First-principles data

rhombohedral cesium mercury cadmium telluride (Cs4HgCdTe2) (space group R-3m), (0001) in-plane biaxial strain of -2% by DFT-PBE -> unit cell dimension a 6.330 Å, lattice parameter c 31.99 Å, mass density 4.937 g cm⁻³, average nearest-neighbor distance 3.886 Å, minimum first-shell distance around Hg 3.885 Å, distance from Hg to its farthest first-shell neighbor 3.989 Å
cubic potassium niobium oxide (KNbO3) (space group Pm-3m) by DFT-PBE -> unit cell dimension a 4.025 Å, mass density 4.584 g cm⁻³, average nearest-neighbor distance 2.179 Å, minimum first-shell distance around Nb 2.013 Å, distance from Nb to its farthest first-shell neighbor 2.013 Å; vs experiment: a = 4.007 Å (perovskite, single lattice constant given, cubic cell implied), density 4.634 g/cm³ (cubic perovskite, calculated from crystal structure)
monoclinic Zn2SO4 (space group P2/c) by DFT-PBE -> unit cell dimension a 5.548 Å, unit-cell parameter b 4.511 Å, lattice parameter c 8.313 Å, mass density 3.640 g cm⁻³, average nearest-neighbor distance 1.673 Å, lattice angle β of the conventional cell 95.94 deg
CuAuSn (space group I4/mmm) by DFT-PBE -> unit cell dimension a 4.166 Å, lattice parameter c 12.99 Å, mass density 11.18 g cm⁻³, average nearest-neighbor distance 2.716 Å
orthorhombic sodium lanthanum hafnium sulfide (NaLaHf2S6) (space group Amm2) by DFT-PBE -> unit cell dimension a 9.933 Å, unit-cell parameter b 6.903 Å, lattice parameter c 7.211 Å, mass density 4.777 g cm⁻³, average nearest-neighbor distance 2.552 Å
MoW2S3Se3, sheet, +1.2% in-plane uniaxial strain perpendicular to the shortest lattice vector by DFT-PBEsol -> unit cell dimension a 3.200 Å, unit-cell parameter b 16.83 Å, average nearest-neighbor distance 2.437 Å, thickness excluding van der Waals radii 3.408 Å, minimum first-shell distance around W 2.391 Å, distance from W to its farthest first-shell neighbor 2.541 Å
cubic ZrPbO3 (space group Pm-3m), at a pressure of 2 GPa by DFT-PBEsol -> unit cell dimension a 4.127 Å, mass density 8.182 g cm⁻³, average nearest-neighbor distance 2.235 Å, minimum first-shell distance around Zr 2.064 Å, distance from Zr to its farthest first-shell neighbor 2.064 Å, volume strain ε_V -1.138 %; vs experiment: ZrPbO3 (cubic perovskite, Pm-3m) at ambient pressure: density 7.9826 g/cm³ (520 K, X-ray density from lattice constant); ZrPbO3 (cubic perovskite, paraelectric, Pm-3m) at ambient pressure: a = 4.16 Å (523 K)
rhombohedral MoSTe (space group R3m) by PBE+D3(BJ) -> unit cell dimension a 3.324 Å, lattice parameter c 18.94 Å, mass density 7.026 g cm⁻³, average nearest-neighbor distance 2.515 Å, minimum first-shell distance around S 2.416 Å, distance from S to its farthest first-shell neighbor 2.416 Å
orthorhombic iridium platinum oxide (IrPtO4) (space group Cmmm) by DFT-PBEsol -> unit cell dimension a 6.350 Å, unit-cell parameter b 6.386 Å, lattice parameter c 3.185 Å, mass density 11.60 g cm⁻³, average nearest-neighbor distance 1.967 Å
rhombohedral Bi by DFT-PBE -> unit cell dimension a 4.583 Å, lattice parameter c 12.16 Å, mass density 9.414 g cm⁻³, average nearest-neighbor distance 3.108 Å, minimum first-shell distance around Bi 3.108 Å, distance from Bi to its farthest first-shell neighbor 3.108 Å; vs experiment: a = 4.546, c = 11.862 Å (hexagonal axes, 298 K, asymmetric X-ray film method), density 9.8 g/cm³ (native bismuth)
monoclinic zirconium titanium oxide (ZrTiO4) (space group P21) by DFT-PBE -> unit cell dimension a 5.030 Å, unit-cell parameter b 5.091 Å, lattice parameter c 5.215 Å, mass density 5.120 g cm⁻³, average nearest-neighbor distance 1.994 Å, lattice angle β of the conventional cell 99.40 deg; vs experiment: ZrTiO4 (orthorhombic, Pbcn): density 5.15 g/cm³ (theoretical density from unit cell)
trigonal Al2Ga2N3As (space group P3m1) by DFT-PBE -> unit cell dimension a 3.321 Å, lattice parameter c 11.38 Å, mass density 4.740 g cm⁻³, average nearest-neighbor distance 2.014 Å, minimum first-shell distance around Ga 1.989 Å, distance from Ga to its farthest first-shell neighbor 2.015 Å
Cu6PtGa (space group P4/mmm), -3% biaxial strain in the (110) plane by DFT-PBE -> unit cell dimension a 3.777 Å, lattice parameter c 7.100 Å, mass density 10.62 g cm⁻³, average nearest-neighbor distance 2.573 Å, minimum first-shell distance around Pt 2.579 Å, distance from Pt to its farthest first-shell neighbor 2.759 Å
orthorhombic AlGaNAs (space group Pmm2), uniaxial [001] strain of -2% by DFT-PBEsol -> unit cell dimension a 3.536 Å, unit-cell parameter b 3.642 Å, lattice parameter c 4.949 Å, mass density 4.838 g cm⁻³, average nearest-neighbor distance 2.090 Å, minimum first-shell distance around As 2.356 Å
Eu2CoB10 (space group Pbam) by PBE+U -> unit cell dimension a 5.668 Å, unit-cell parameter b 11.28 Å, lattice parameter c 4.213 Å
monoclinic Pb2Ge2Se3Te3 (space group Cm), uniaxial [010] strain of +3% by DFT (LDA) -> unit cell dimension a 18.75 Å, unit-cell parameter b 4.177 Å, lattice parameter c 6.970 Å, mass density 7.420 g cm⁻³, average nearest-neighbor distance 2.760 Å, minimum first-shell distance around Te 2.753 Å
tetragonal Zr2GeSiO8 (space group I-4) by DFT-PBEsol -> unit cell dimension a 4.805 Å, lattice parameter c 10.50 Å, mass density 5.631 g cm⁻³, average nearest-neighbor distance 1.790 Å, minimum first-shell distance around Ge 1.772 Å, distance from Ge to its farthest first-shell neighbor 1.772 Å
orthorhombic intermetallic PrCo10Ga3 (space group Fmm2) by DFT-PBE -> unit cell dimension a 11.25 Å, unit-cell parameter b 11.33 Å, lattice parameter c 11.60 Å
rhombohedral Ru4GeSi3 (space group R3) by DFT-PBE -> unit cell dimension a 6.724 Å, lattice parameter c 8.348 Å, mass density 8.551 g cm⁻³, average nearest-neighbor distance 2.411 Å, minimum first-shell distance around Si 2.402 Å, distance from Si to its farthest first-shell neighbor 3.003 Å
tetragonal silver chromium manganese oxide (Ag2Cr2MnO7) (space group P-421m) by PBE+U -> unit cell dimension a 8.468 Å, lattice parameter c 5.191 Å
HfSiO4 (space group P21) by DFT-PBEsol -> unit cell dimension a 7.921 Å, unit-cell parameter b 7.947 Å, lattice parameter c 7.922 Å, mass density 3.604 g cm⁻³, average nearest-neighbor distance 1.723 Å, lattice angle β of the conventional cell 90.44 deg; vs experiment: HfSiO4 (tetragonal, I41/amd): density 7 g/cm³ (298 K)
orthorhombic terbium nickel germanide (TbNiGe) (space group Pnma) by DFT-PBE -> unit cell dimension a 6.966 Å, unit-cell parameter b 4.249 Å, lattice parameter c 7.264 Å; vs experiment: a = 6.922 Å (293 K, X-ray diffraction, on the paper's own axes)
monoclinic calcium hafnium nickel silicide (CaHfNi4Si4) (space group C2/m) by DFT-PBEsol -> unit cell dimension a 10.24 Å, unit-cell parameter b 3.832 Å, lattice parameter c 7.671 Å, mass density 6.728 g cm⁻³, average nearest-neighbor distance 2.377 Å, lattice angle β of the conventional cell 111.9 deg
hexagonal indium gallium aluminum sulfide (In2GaAlS6) (space group P-6m2), at a pressure of 3 GPa by DFT-PBEsol -> unit cell dimension a 3.917 Å, lattice parameter c 15.11 Å, mass density 4.291 g cm⁻³, average nearest-neighbor distance 2.405 Å, minimum first-shell distance around In 2.624 Å, distance from In to its farthest first-shell neighbor 2.630 Å
orthorhombic BiSb3SeTe5 (space group Imm2) by DFT-PBEsol -> unit cell dimension a 4.368 Å, unit-cell parameter b 6.247 Å, lattice parameter c 22.12 Å, mass density 7.104 g cm⁻³, average nearest-neighbor distance 3.057 Å, minimum first-shell distance around Bi 3.123 Å
orthorhombic CuNaH2S2 (space group Pccm), (010) in-plane biaxial strain of +1% by DFT-r2SCAN -> unit cell dimension a 4.733 Å, unit-cell parameter b 6.480 Å, lattice parameter c 6.442 Å, mass density 2.567 g cm⁻³, average nearest-neighbor distance 1.761 Å, minimum first-shell distance around S 1.352 Å
hexagonal-diamond Ge (space group P63/mmc), at a pressure of 4.5 GPa by DFT-PBEsol -> unit cell dimension a 3.918 Å, lattice parameter c 6.461 Å, mass density 5.616 g cm⁻³, average nearest-neighbor distance 2.404 Å, minimum first-shell distance around Ge 2.404 Å, distance from Ge to its farthest first-shell neighbor 2.417 Å; vs experiment: Ge (P63/mmc): a = 3.986, c = 6.577 Å (nanostructure, synchrotron X-ray diffraction); Ge (diamond cubic, Fd-3m) at ambient pressure: density 5.36 g/cm³
orthorhombic perovskite TiBaO3, (001) in-plane biaxial strain of -0.5% by DFT-PBE -> unit cell dimension a 3.962 Å, unit-cell parameter b 5.778 Å, lattice parameter c 5.874 Å, mass density 5.758 g cm⁻³, average nearest-neighbor distance 2.068 Å, minimum first-shell distance around O 1.850 Å; vs experiment: TiBaO3 (Amm2): a = 3.99, b = 5.669, c = 5.682 Å (diffraction, on the paper's own axes); unstrained TiBaO3 (tetragonal, P4mm): density 6.02 g/cm³ (calculated from crystal structure)
orthorhombic tantalum vanadium carbide (Ta2VC3) (space group Immm), (001) in-plane biaxial strain of +2.4% by DFT-r2SCAN -> unit cell dimension a 3.174 Å, unit-cell parameter b 4.493 Å, lattice parameter c 9.163 Å, mass density 11.41 g cm⁻³, average nearest-neighbor distance 2.188 Å, minimum first-shell distance around V 2.179 Å
HgZnSe2 (space group R3m), -2% biaxial strain in the (0001) plane by DFT-PBEsol -> unit cell dimension a 4.066 Å, lattice parameter c 20.87 Å, mass density 7.067 g cm⁻³, average nearest-neighbor distance 2.481 Å, minimum first-shell distance around Zn 2.423 Å, distance from Zn to its farthest first-shell neighbor 2.468 Å
TiMn2 (space group P63/mmc), +1% biaxial strain in the (0001) plane by DFT-PBE -> unit cell dimension a 4.776 Å, lattice parameter c 7.736 Å, mass density 6.856 g cm⁻³, average nearest-neighbor distance 2.474 Å, minimum first-shell distance around Ti 2.760 Å, distance from Ti to its farthest first-shell neighbor 2.922 Å; vs experiment: unstrained TiMn2 (MgZn2 type (C14), P63/mmc): a = 4.81, c = 7.88 Å
monoclinic Sc3BN4 (space group Pm) by DFT-PBEsol -> unit cell dimension a 4.540 Å, unit-cell parameter b 3.637 Å, lattice parameter c 11.56 Å, mass density 3.510 g cm⁻³, average nearest-neighbor distance 1.832 Å, lattice angle β of the conventional cell 91.58 deg